{"formula": "ordered Ga0.875Al0.125As0.875P0.125", "sg": "R3m, No. 160", "xc": "DFT-HSE06", "computed band gap [eV]": 1.59}
{"formula": "B3 magnesium telluride", "case": "shear strain of +2.25% between the [001] and [110] directions", "xc": "r2SCAN50", "computed band gap [eV]": 5.45, "experimental value": "unstrained MgTe (F-43m): band gap 3.5 eV (quoted in the Experimental column of Table 1)"}
{"formula": "ordered HfSe0.5S1.5", "sg": "P-3m1, No. 164", "xc": "PET-OMat-S+D3(BJ) (machine-learned potential)", "volume [Å³ per atom]": 22.3}
{"formula": "Mo4Ni3", "sg": "P6/mmm, No. 191", "xc": "HSEsol+SOC", "density of states within about 0.2 eV of the Fermi level [states/eV per atom]": 0.630}
{"formula": "CuV", "sg": "Pm-3m, No. 221", "xc": "DFT-HSE06", "remark": "without LO-TO splitting", "highest zone-center phonon [cm⁻¹]": 214}
{"formula": "Hf2Se6Ti", "sg": "C2/m, No. 12", "xc": "DFT-r2SCAN", "remark": "doubtful: it includes the strain energy of another functional's geometry", "formation energy [eV per atom]": -1.45}
{"formula": "HMo2", "sg": "I41/amd, No. 141", "xc": "DFT-HSE06", "elastic constant C33 [GPa]": 422.3, "elastic constant C44 [GPa]": 71.04, "Poisson's ratio (Hill average)": 0.344, "longitudinal speed of sound in a polycrystal [km/s]": 6.242, "transverse speed of sound in a polycrystal [km/s]": 3.043, "elastic Debye temperature [K]": 456.7}
{"formula": "mercury gallium selenide", "sg": "P-42m, No. 111", "xc": "DFT-PBEsol", "volume [Å³ per atom]": 25.4}
{"formula": "Fe2GaNi2", "sg": "R-3m, No. 166", "xc": "DFT-PBEsol", "magnetic moment [μB per atom]": 1.13}
{"formula": "CaCu2Ti", "sg": "P4/mmm, No. 123", "xc": "DFT-r2SCAN", "magnetic moment [μB per atom]": 0.16}
{"formula": "HgPtCl6", "sg": "C2/m", "case": "-1.5% uniaxial strain along [001]", "xc": "HSE06+D3", "remark": "without LO-TO splitting", "highest zone-center phonon [cm⁻¹]": 348}
{"formula": "Ir2Mn", "sg": "Cmmm, No. 65", "case": "uniaxial [010] strain of +2.4%", "xc": "DFT-r2SCAN", "lowest optical phonon at the zone centre (negative if imaginary) [cm⁻¹]": 97.64}
{"formula": "CsCuC2", "sg": "P4/mmm", "xc": "DFT-PBEsol", "elastic constant C33 [GPa]": 287.3, "elastic constant C44 [GPa]": 0.78, "Poisson's ratio (Hill average)": 0.307}
{"formula": "Se5SnZn4", "sg": "I-4m2, No. 119", "xc": "DFT-HSE06", "density [g/cm³]": 5.019, "mean distance to the nearest neighbour [Å]": 2.522, "lattice constant a [Å]": 4.096, "lattice constant c [Å]": 30.58, "mean distance from the Sn site to its 4 nearest neighbours [Å]": 2.894}
{"formula": "CuSTeY", "sg": "R-3m, No. 166", "xc": "DFT-HSE06", "volume [Å³ per atom]": 23.8}
{"formula": "ordered RbCl0.25Br0.75", "sg": "Pm-3m, No. 221", "xc": "DFT-r2SCAN", "hole mass (harmonic mean over directions) [m_e]": 1.563}
{"formula": "AgSSb", "sg": "C2/m, No. 12", "case": "external pressure of 6 GPa", "xc": "DFT-r2SCAN", "lowest optical phonon at the zone centre (negative if imaginary) [cm⁻¹]": 42.50}
{"formula": "ordered Sc0.25In0.375Ga0.375N", "sg": "P3m1, No. 156", "xc": "DFT-PBEsol", "elastic constant C13 [GPa]": 106.6, "elastic constant C33 [GPa]": 247.8, "elastic constant C44 [GPa]": 53.41, "Poisson's ratio (Hill average)": 0.324, "longitudinal speed of sound in a polycrystal [km/s]": 6.367, "transverse speed of sound in a polycrystal [km/s]": 3.250}
{"formula": "MoCu3", "sg": "Pmm2", "xc": "mBEEF", "density of states within about 0.2 eV of the Fermi level [states/eV per atom]": 0.570, "mean Fermi velocity [10⁵ m/s]": 3.261}
{"formula": "Ag2ZnGeTe4", "sg": "I-42m", "xc": "rev-vdW-DF2", "density of states within about 0.2 eV of the Fermi level [states/eV per atom]": 0.216}
{"formula": "MnP-type tungsten phosphide", "xc": "r2SCAN-L", "volume [Å³ per atom]": 14.8, "experimental value": "volume 14.39 Å³/atom (diffraction)"}
{"formula": "As6BaMg8", "sg": "R-3, No. 148", "xc": "DFT-PBEsol", "elastic constant C13 [GPa]": 26.37, "elastic constant C33 [GPa]": 84.54, "elastic constant C44 [GPa]": 26.49, "Poisson's ratio (Hill average)": 0.280, "longitudinal speed of sound in a polycrystal [km/s]": 4.735, "transverse speed of sound in a polycrystal [km/s]": 2.617}
{"formula": "Ag2CdGeSeTe3", "sg": "Cm, No. 8", "case": "uniaxial [100] strain of +1%", "xc": "DFT-r2SCAN", "lattice constant a [Å]": 8.865, "lattice constant b [Å]": 8.892, "lattice constant c [Å]": 7.617, "density [g/cm³]": 5.816, "mean distance to the nearest neighbour [Å]": 2.588, "shortest distance from Se to its first shell of neighbours [Å]": 2.412}
{"formula": "BaMo2O4", "sg": "I41/amd, No. 141", "case": "lattice fixed to that of CaMo2O4", "xc": "rSCAN", "magnetic moment [μB per atom]": 0.00}
{"formula": "lithium magnesium borate", "sg": "P-1, No. 2", "case": "lattice fixed to that of LiCdBO3", "xc": "DFT-HSE06", "computed band gap [eV]": 5.91}
{"formula": "germanium diselenide", "sg": "P63mc, No. 186", "case": "lattice fixed to that of SnSe2", "xc": "optB88-vdW", "computed band gap [eV]": 0.00, "experimental value": "unstrained GeSe2 (amorphous, glass): optical gap 2.24 eV (approximate)"}
{"formula": "Br4CaCs2I2Mg", "sg": "I4/mmm, No. 139", "xc": "SG4", "mean electronic relative permittivity": 3.416, "long-wavelength refractive index (mean over directions)": 1.848, "birefringence (extraordinary less ordinary index)": 0.038}
{"formula": "BiLaLi2Te4", "sg": "P2/m, No. 10", "xc": "AM05", "remark": "doubtful", "hole mass (harmonic mean over directions) [m_e]": 0.274}
{"formula": "ordered Li0.5Na0.5Cl", "sg": "I-42d, No. 122", "xc": "SevenNet-l3i5+D3(BJ) (machine-learned potential)", "remark": "without LO-TO splitting", "highest zone-center phonon [cm⁻¹]": 382}
{"formula": "HfNb2O7", "sg": "Pa-3", "case": "at 2 GPa", "xc": "DFT-PBEsol", "volume [Å³ per atom]": 18.6}
{"formula": "Ge2PdRuSr", "sg": "F222, No. 22", "xc": "DFT-PBEsol", "density of states within about 0.4 eV of the Fermi level [states/eV per atom]": 0.410}
{"formula": "GeS5Sr4", "sg": "I4, No. 79", "case": "external pressure of 4 GPa", "xc": "DFT-HSE06", "volume [Å³ per atom]": 24.7}